First-principles data

We ran Vashishta (force field) on wurtzite InP (+4.5% uniaxial strain along [0001]) and found that its atomic volume is 26.3 Å³ per atom. Measurements on unstrained InP (F-43m) find a volume of 25.03 Å³/atom (diffraction).

We ran PBEsol on trigonal La₃ScO₆ [No. 156] and found that its heat of formation is -3.45 eV/atom.

We ran PBEsol on Ti12Cd2TlSn [P-6m2] (on the lattice of Ti12In2TlSn) and found that its density of states within about 0.4 eV of the Fermi energy is 1.264 states/eV per atom.

When NaTl-type LiIn is calculated with MACE-MPA-0 (machine-learned potential), the atomic volume is 20.3 Å³ per atom. In the lab, LiIn (Fd-3m) shows a volume of 19.53 Å³/atom (diffraction).

We ran LDA on alpha-BeCl2 [Ibam] and found that its reciprocal of the direction-averaged inverse hole effective mass is 3.080 m₀.

We ran PBEsol on rhombohedral Bi₂S₃ [No. 166] and found that its atomic volume is 23.3 Å³ per atom. As measured, Bi2S3 (Pnma) has a volume of 25.35 Å³/atom (diffraction).

When K2Fe2ZnO4 [C2/c] is calculated with PBE+U, the net magnetization is 0.00 μB/atom.

When tetragonal Ga₂S₂Te [No. 109] (+3.6% biaxial strain in the (001) plane) is calculated with r2SCAN+D3(BJ), the atomic volume is 26.7 Å³ per atom.

We ran PBE on Rh and found that its atomic volume is 14.1 Å³ per atom. In the lab, it shows a volume of 13.75 Å³/atom (diffraction).

We ran PET-OMat-S+D3(BJ) (machine-learned potential) on monoclinic Mo₄Se₃S₅ [No. 8] (-2.4% biaxial strain in the (100) plane) and found that its strain energy Es is 16.35 meV per atom and its half-trace of the in-plane stress tensor (compression negative) is -6.173 GPa.

We ran PBEsol on AuPb2Sn2 [Ccc2] and found that its heat of formation is -0.07 eV/atom.

When tetragonal LiPbN [No. 131] is calculated with r2SCAN, the atomic volume is 16.9 Å³ per atom.